Computed values

GGA-PBEsol gives AgAl3 (P4/mmm) a density of states N(E) averaged over approximately EF ± 0.2 eV of 0.357 states/eV per atom.
LDA predicts that a 2D form of LiO4Br has a VBM depth below vacuum of 8.38 eV.
GGA-PBE predicts that InAuO (Cmme) has a density of states N(E) averaged over approximately EF ± 0.2 eV of 0.082 states/eV per atom.
r²SCAN predicts that NbSi6C7 (R3m) (biaxially strained by -1% in the (0001) plane) has an a of 3.082 Å, a unit-cell edge length c of 54.65 Å, a calculated density of 3.828 g/cm3, an average nearest-neighbour interatomic distance of 1.893 Å, a minimum first-shell coordination distance d_min of Si of 1.877 Å and a longest Si bond length in the first coordination shell of 1.907 Å.
rigid-ion Morse (force field) gives ZrTi3O8 (C222) (shear strain of +3.6% between the [100] and [010] directions) a total energy per atom referenced to zero strain of 2.957 meV/atom and a τ of 2.168 GPa.
r²SCAN predicts that a 2D form of HfSTe (in-plane strain: +2.25%, biaxial) has a calculated band gap of 0.71 eV.
GFN1-xTB (tight binding) gives Al5BP6 (Cm) a bulk modulus K of 76 GPa.
GGA-PBE predicts that Cs2PtAuO6 (Fm-3m) has a density of states N(E) averaged over approximately EF ± 0.2 eV of 1.241 states/eV per atom.
optB88-vdW predicts that NbPCl (P3m1) has a volume of 20.1 Å³ per atom.
optB88-vdW predicts that GeC (Pm) (uniaxial strain ε = -1% along [100]) has a calculated band gap of 0.00 eV.
GGA-PBE predicts that K2MgMn4Sn3 (I4/mmm) has a maximum spin magnetic moment on a single atom of 3.620 μB.
PBE+D3(BJ) predicts that InGaTe2 (P-6m2) (under biaxial strain of +1.6% in the (0001) plane, other dimensions fixed) has a total energy per atom referenced to zero strain of 3.460 meV/atom and an average in-plane normal stress (+ tensile, − compressive) of 1.163 GPa.
GGA-PBE gives a sheet of ZrMoS4 (+2.4% biaxial strain in its plane) a VBM depth below vacuum of 6.22 eV.
SCAN predicts that Al4C2Ge (R3m) has a density of states N(E) averaged over approximately EF ± 0.2 eV of 0.245 states/eV per atom.
LDA gives In8Te2Se3S3 (P3m1) (remark: doubtful: the gap is so narrow that the bands may be crossed or inverted) a calculated band gap of 0.12 eV.
LDA gives AlSb (R-3m) (at p = 4 GPa) a volume of 20.7 Å³ per atom. As measured, AlSb (F-43m) at ambient pressure has a volume of 28.86 Å³/atom (diffraction).
PBEsol0 gives ScGa2AlO6 (R3) (under biaxial strain of -3% in the (0001) plane, other dimensions fixed) a calculated direct gap Eg,dir of 7.511 eV.
PBE+D3(BJ) predicts that Sb2Se2Te (R-3m) (+2% biaxial strain in the (0001) plane, other dimensions held) has an average nearest-neighbour interatomic distance of 2.905 Å, a minimum first-shell coordination distance d_min of Sb of 2.841 Å and a longest Sb bond length in the first coordination shell of 3.160 Å.
GGA-PBEsol gives GaSn3 (Fm-3m) (at p = 1.5 GPa) a volume of 24.0 Å³ per atom.
PBE0@PBE gives a 2D form of Pb2SSe (in-plane strain: -1.5%, biaxial) a calculated direct gap Eg,dir of 2.213 eV.
GGA-PBEsol gives Pb2FeHgO4 (P4/mmm) a net spin moment of 0.38 μB per atom.
GGA-PBEsol gives BaPtCd (P-6m2) a ⟨ρλ⟩ (orientational average) of 24.62 10⁻¹⁶ Ω m², a (ρλ)_ab of 20.87 10⁻¹⁶ Ω m² and a VRH Poisson's ratio of 0.418.
LDA predicts that Y2FeAlO6 (Fm-3m) (at p = 20 GPa) has a net spin moment of 0.10 μB per atom.
GGA-PBE gives CsRbSnBr6 (F-43m) (on the lattice of CsRbSnI6) an average nearest-neighbour interatomic distance of 3.018 Å and an average distance from the Br site to its first coordination shell of 2.670 Å.
GGA-PBEsol gives TiHfGe2Si2 (C2) a density of states N(E) averaged over approximately EF ± 0.2 eV of 0.344 states/eV per atom.
GGA-PBEsol gives HfZr4O10 (I4/mmm) an average electron effective mass of 0.80 mₑ.
PET-MAD-S 1.6 (machine-learned potential) gives RbLiPb2Cl6 (P4/mmm) (remark: without LO-TO splitting) a maximum zone-center phonon frequency (no LO-TO splitting) of 262 cm-1.
GGA-PBEsol gives Ga2AlSb3 (C222_1) a speed of sound (shear waves, polycrystal) of 2.443 km s⁻¹ and an elastic Debye temperature θD of 263.8 K.
r²SCAN predicts that Ta2Nb3P5 (Amm2) has a density of states N(E) averaged over approximately EF ± 0.2 eV of 0.168 states/eV per atom.
r²SCAN predicts that HfZrGeSiO8 (I-4) ([001] axis strained by -2.4%, remaining dimensions unchanged) has a calculated band gap of 5.07 eV.
PET-OMAD-S (machine-learned potential) predicts that MgZn3SSe2Te (Pm) has a volume of 23.8 Å³ per atom.
PET-OMat-S (machine-learned potential) gives AgAl2NbCo8 (P3m1) a volume of 12.4 Å³ per atom.